Simulation summary

Cr2Sn2S5 (P2/c) was studied in r2SCAN+rVV10, where its density equals 4.45 g/cm³, its energy above competing phases equals 42 meV/atom and its cohesive energy equals 4.09 eV/atom.
Within r2SCAN, potassium manganese phosphide (KMnP) (P6_3/mmc) is found to have a net magnetic moment of 0.00 μB/atom.
MgBeTe2 (P3m1) was studied in r2SCAN+rVV10, where its formation energy equals -0.70 eV/atom.
Within RPBE, MgTe (magnesium telluride) (Pm-3n) (compare: structure) is found to have a volume in RPBE of 44.01 Å³ per atom and a formation energy in RPBE of -0.839 eV per atom. When MgTe (P63mc) is measured, the volume is 33.00 Å³/atom (diffraction) and the formation enthalpy is -1.08 eV/atom (powder, tabulated experimental enthalpy).
CoGeMoSe6 (Pnma) was studied in r2SCAN+rVV10, where its volume equals 20.7 Å³/atom.
Ag3GeInO5 (P-1) was studied in r2SCAN, where its computed band gap equals 0.54 eV.
Within r2SCAN, PtHg (P63/mmc) is found to have a computed band gap of 0.00 eV.
C2F5N2Sb (Cmcm) was studied in HSE06, where its computed least direct gap equals 6.31 eV.
palladium gallium sulfide (PdGaS3) (Imm2) was studied in r2SCAN+rVV10, where its volume equals 21.7 Å³/atom.
molybdenum rhodium boride (Mo4RhB4) (C2/m) was studied in r2SCAN, where its density equals 9.03 g/cm³, its energy above competing phases equals 90 meV/atom, its cohesive energy equals 6.26 eV/atom and its states at Fermi level equals 0.44 per eV per atom.
MgAu3Al5 (P4/nmm) was studied in ab initio molecular dynamics (r2SCAN, at a learned potential's melting point) (remark: with its light atoms made heavier), where its mean diffusion coefficient of the melt's atoms at the calculated melting point, by ab initio dynamics equals 2.2 10⁻⁵ cm²/s.
Within r2SCAN+U, AlVO3 (C2/c) is found to have a formation energy of -2.94 eV/atom.